Simulation summary

Crystal, Space group, System, Theory, Remark, Result, measured
S2 Se2 Sn1 Zr1, "Pm, monoclinic", at 6 GPa, PBEsol+SOC, -, calculated bandgap energy 0.00 eV, -
CaTiF6, Fm-3m, -, DFT (PBEsol), without LO-TO splitting, top zone-centre optical mode 642 cm^-1, -
Ag1 Cs3 O2, "Ibam, orthorhombic", -, DFT (PBEsol), without LO-TO splitting, top zone-centre optical mode 450 cm^-1, -
BaPdAlGa, R3m, -, DFT (r2SCAN), -, formation enthalpy -0.59 eV atom⁻¹, -
Bi1 Se6 Y3, "Pm, monoclinic", -, r2SCAN+D3(BJ), -, electron band mass 0.67 m_e, -
Cd1 Co2 P2, "I4/mmm, tetragonal", "(100) biaxial strain, ε = +0.75%", DFT (PBEsol), -, atomic volume 13.1 Å³/atom, -
Hg3 Mg1 S3 Te1, "Pmn21, orthorhombic", in the unit cell of CdHg3S3Te, DFT (PBEsol), without LO-TO splitting, top zone-centre optical mode 322 cm^-1, -
SrCa5Se6, C2/m, -, DFT (PBEsol), doubtful, electron band mass 0.37 m_e, -
Br1 Cl2 I1, "P-1, triclinic", at 2 GPa, vdW-DF3-opt2, -, atomic volume 27.8 Å³/atom, -
C3 Ta2 Ti1 V1, "R3m, rhombohedral", -, r2SCAN+D3(BJ), -, N(E) within ~0.2 eV of EF 0.616 states/eV per atom, -
ordered MgSe0.25Te0.75, "R3m, rhombohedral", -, DFT (r2SCAN), -, static dielectric constant 7.3, -
Cu2 Ga1 In1 Se4, "I-4, tetragonal", -, GAM, -, atomic volume 25.6 Å³/atom, -
Al1 Pd5, "C2/m, monoclinic", -, hybrid DFT (HSE06), -, formation enthalpy -0.56 eV atom⁻¹, -
LiCdInSe3, Cm, -, DFT (PBEsol), -, transverse wave speed cT in a polycrystalline solid 1.659 km/s; Debye temperature from elastic wave velocities 185.9 K, -
Ga5 Ni1 Sc1, "P4/mmm, tetragonal", -, DFT (PBEsol), -, N(E) within ~0.2 eV of EF 0.355 states/eV per atom, -
WZr3C4, Amm2, -, DFT (PBEsol), -, atomic volume 15.1 Å³/atom, -
rhombohedral CsGeBr3, -, -, PBEsol+SOC, -, "calculated direct gap Eg,dir 1.338 eV", -
Al2 Ga1 N5 Sc2, "R3m, rhombohedral", -, r2SCAN+D3(BJ), -, atomic volume 9.6 Å³/atom, -
Cu4 Ru1 Ti1, "F-43m, cubic", in the unit cell of TiAgCu4, DFT (PBEsol), -, e-ph coupling constant 0.572; electronic mean free path at T = 300 K 1.741 nm, -
BeZn4S3Te2, R3m, -, DFT (PBEsol), -, formation enthalpy -0.56 eV atom⁻¹, -
Ga1 Na1 S1 Te1, "P-3m1, trigonal", in the unit cell of InGaSTe, r2SCAN+D3(BJ), -, N(E) within ~0.2 eV of EF 0.815 states/eV per atom, -
K1 O3 Ta1, "R-3, rhombohedral", -, DFT (r2SCAN), -, formation enthalpy -2.88 eV atom⁻¹, "K1 O3 Ta1 (perovskite, Pm-3m): formation enthalpy -1408 kJ/mol (powder, calorimetry)"
Cu1 O3 Sr2, "Immm, orthorhombic", "(001) biaxial strain, ε = +2.4%", optB88-vdW, -, calculated bandgap energy 0.00 eV, "unstrained Cu1 O3 Sr2 (single-chain cuprate, Immm): band gap 1.5 eV"
Co9 Mo1 V2, "P-3m1, trigonal", -, optB86b-vdW, -, N(E) within ~0.4 eV of EF 0.965 states/eV per atom, -